Calculated properties

Formula	Symmetry	Case	Functional	Result	experiment
Mg5ZnS2Te4	P3m1	+2.4% biaxial strain in the (0001) plane	HSEsol	calculated smallest direct gap 2.529 eV; energy relative to the unstrained cell 8.175 meV/atom; mean in-plane stress, positive in tension 1.870 GPa	-
K2PtS2	Cmc21	-	r2SCAN	volume 24.9 Å³/atom	K2PtS2 (Immm): volume = 23.82 Å³/atom (diffraction)